Simulation summary

Task: estimate the r2SCAN meta-GGA result for SrOs2P2 (space group I4/mmm).
Answer: heat of formation -0.8 eV per atom

Q: What does r2SCAN meta-GGA give for lithium nickel oxide (LiNi3O4) (space group #139)?
A: The heat of formation is -1.3 eV per atom.

Task: estimate the r2SCAN meta-GGA result for beryllium phosphide (Be3P2) (space group #122).
Answer: magnetization M 0.0 μB per atom

Q: What does GW (G0W0@r²SCAN) give for SrSO4 (space group #63) (start: r²SCAN)?
A: The computed bandgap energy is 9.3 eV.

Q: What does r²SCAN+rVV10 give for Ag(IO3)2 (space group #14)?
A: The density ρ is 4.84 g/cm3, the decomposition energy ΔEd (compound minus competing phases) is 79 meV atom⁻¹ and the cohesive energy (E_coh) is 2.82 eV per atom.

Task: estimate the PBEsol+U+V result for copper nickel oxide (CuNi4O5) (space group #12) (element: Ni).
Answer: average linear-response Hubbard U 7.70 eV, average metal–ligand intersite Hubbard V from linear response 0.77 eV and d character of the VBM (PBEsol+U+V) 14 %

Task: estimate the r²SCAN+U result for nickel technetium oxide (NiTcO3) (space group #2).
Answer: mean atomic volume 10 Å³ per atom

Q: What does DFT (PBE) give for Na2TeO4 (space group #15)?
A: The magnetization M is 0.0 μB per atom.

Q: What does r²SCAN+rVV10 give for RbLuCl4 (space group Pbcn)?
A: The mean atomic volume is 34 Å³ per atom.

Q: What does r²SCAN+U give for chromium fluoride (Cr3F8) (space group #12)?
A: The magnetization M is 0.0 μB per atom.

Q: What does DFT (PBE) give for Re3S2Br5 (space group #2) (NM calculation)?
A: The density ρ is 4.77 g/cm3 and the cohesive energy (E_coh) is 4.18 eV per atom.

Task: estimate the r2SCAN meta-GGA result for potassium vanadium arsenide (K2VAs2) (space group #72).
Answer: largest atomic magnetic moment 1.35 μ_B, μ_0M_s 0.00 T and magnetic energy difference ΔE = E_other − EFM (lowest-energy other order) -1 meV per magnetic atom

Q: What does HSE06 hybrid DFT give for Bi2AlS2Cl5 (space group P-1)?
A: The computed minimum direct energy gap is 2.85 eV.

In experiments on Ca2(AsO4)Cl (Pbcm), the density is 3.4 g/cm³ (spodiosite, single crystal, X-ray density).
Task: estimate the r2SCAN meta-GGA result for spodiosite-type Ca2(AsO4)Cl.
Answer: density ρ 3.42 g/cm3, decomposition energy ΔEd (compound minus competing phases) -13 meV atom⁻¹ and cohesive energy (E_coh) 5.05 eV per atom

Task: estimate the r2SCAN meta-GGA result for NaEuPS4 (space group #40).
Answer: computed minimum direct energy gap 0.52 eV

Q: What does r2SCAN meta-GGA give for the Pd-In-Bi compound Pd2InBi2 (space group #123)?
A: The mean atomic volume is 24 Å³ per atom.

Q: What does r2SCAN meta-GGA give for sodium thallium sulfide (NaTlS2) (space group #122) (metal: Na)?
A: The reduction limit V_red (vs. Na) is 1.97 V, the first-step Na uptake capacity is 74 mAh/g, the oxidative stability limit versus sodium is 2.05 V and the specific capacity for sodium removal in the first oxidation step is 34 mAh/g.

Task: estimate the r²SCAN+rVV10 result for Nb2O2BrF5 (space group #1).
Answer: heat of formation -2.9 eV per atom

Experimentally, MnAlGe (tetragonal, P4/nmm) has a density of 5.65 g/cm³.
Task: estimate the r2SCAN meta-GGA result for MnAlGe (space group I4/mmm).
Answer: density ρ 5.44 g/cm3, decomposition energy ΔEd (compound minus competing phases) 126 meV atom⁻¹, cohesive energy (E_coh) 3.66 eV per atom and density of states at the Fermi level 0.51 per eV per atom

Q: What does r²SCAN+rVV10 give for silver lead iodide (AgPbI3) (space group #148)?
A: The incompressibility is 17 GPa.

Q: What does r2SCAN meta-GGA give for tungsten boride (WB5) (space group #187)?
A: The mean atomic volume is 8 Å³ per atom.

Task: estimate the r²SCAN+U result for calcium manganese oxide (Ca2MnO3) (space group #12).
Answer: density ρ 3.96 g/cm3 and decomposition energy ΔEd (compound minus competing phases) 23 meV atom⁻¹

Experimentally, CaZrO3 (Pm-3m) has a volume of 12.99 Å³/atom (diffraction).
Task: estimate the HSE06 hybrid DFT result for calcium zirconium oxide (CaZrO3) (space group #148).
Answer: mean atomic volume 14 Å³ per atom

Q: What does PBEsol+U+V (U and V by linear response) give for manganese tin fluoride (MnSn2F6) (space group #14) (element: Mn)?
A: The largest magnetic moment on any atom calculated with PBEsol+U+V is 4.24 μ_B.

Task: estimate the r²SCAN+D4 result for RhTeI (space group #11).
Answer: computed bandgap energy 0.7 eV

Task: estimate the HSE06 hybrid DFT result for barium strontium mercury oxide (BaSrHg2O4) (space group #58).
Answer: computed minimum direct energy gap 3.97 eV

Q: What does r2SCAN meta-GGA give for Cu2O(SeO3) (space group #12)?
A: The density ρ is 4.83 g/cm3, the decomposition energy ΔEd (compound minus competing phases) is 32 meV atom⁻¹ and the cohesive energy (E_coh) is 3.85 eV per atom.

Task: estimate the r²SCAN+rVV10 result for Cs2TeO4 (space group Pnma).
Answer: computed bandgap energy 3.8 eV

When Cs3SbO3 (P213) is measured, the volume is 27.24 Å³/atom (293 K, diffraction).
Task: estimate the r²SCAN+rVV10 result for Cs3SbO3 (space group P213).
Answer: mean atomic volume 27 Å³ per atom

Q: What does r²SCAN+rVV10 give for AlGeTe (space group #164)?
A: The heat of formation is -0.3 eV per atom.

Task: estimate the DFT (PBE) result for nickel cobalt telluride (Ni2CoTe2) (space group #11).
Answer: magnetization M 0.3 μB per atom

Q: What does r2SCAN meta-GGA give for the Sc-Ni-Cd compound Sc5Ni4Cd (space group #123)?
A: The mean atomic volume is 17 Å³ per atom.